Calculations on PaRbCsF$_{7}$ in P2/c with HSE06 yield a theoretical band gap of 6.77 eV. With HSE06, we obtain for MgTe in P6$_{3}$/mmc a volume of 26.1 Å³ per atom. Measurements on MgTe (P63mc) find a volume of 33.00 Å³/atom (diffraction). With optB86b-vdW, we obtain for PdNa$_{4}$Se$_{2}$S in C2/m a volume of 22.0 Å³ per atom. Calculations on AgAs$_{2}$P$_{2}$Br in P$\bar{1}$ with HSE06 yield a theoretical least direct gap of 1.33 eV. With r²SCAN, we obtain for Ga$_{4}$TlNa$_{5}$ in I4$_{1}$/a a net magnetic moment of 0.00 μB per atom. Calculations on Ga$_{2}$NiZr in Cmcm with r²SCAN yield a density of 7.86 g/cm³, an energy above competing phases of -32 meV/atom, a cohesive energy of 4.65 eV/atom and a states at Fermi level of 0.48 per eV per atom. Calculations on MnZnO$_{2}$ in Pna2$_{1}$ with PBE+U yield a lead of the best altermagnetic order over the best other of 12.6 meV per magnetic atom, a mean altermagnetic splitting of 0.013 eV and a largest altermagnetic splitting of 0.10 eV. With r²SCAN, we obtain for KInO2 in R-3m a theoretical band gap of 2.84 eV.